Simulation summary

- LiB4 (I41/amd): r2SCAN volume 8.4 A^3/atom
- ZrTaC2 (R-3m): PBEsol volume 11.7 A^3/atom
- Ni5Al2O8 (Immm): r2SCAN+U volume 9.3 A^3/atom
- PrAlO3 (R-3c): r2SCAN volume 10.8 A^3/atom [experimental value: volume = 10.78 Å³/atom (diffraction)]
- La3AlSb5 (P63/mcm): r2SCAN+rVV10 volume 28.0 A^3/atom
- SrMo2O7 (P-1): r2SCAN volume 14.1 A^3/atom
- Mo2Ga3 (P4/mbm): r2SCAN volume 15.1 A^3/atom
- KSrPO4 (Pnma): r2SCAN volume 14.0 A^3/atom [experimental value: volume = 14.08 Å³/atom (293 K, diffraction)]
- ilmenite-type ZnGeO3 (R-3): r2SCANh volume 9.8 A^3/atom
- CuGaSi2O6 (C2/c): r2SCAN volume 13.5 A^3/atom
- WAs2O7 (P1): r2SCAN+U volume 15.1 A^3/atom
- Ge2P2Se6 (P21/c): r2SCAN+D4 volume 25.7 A^3/atom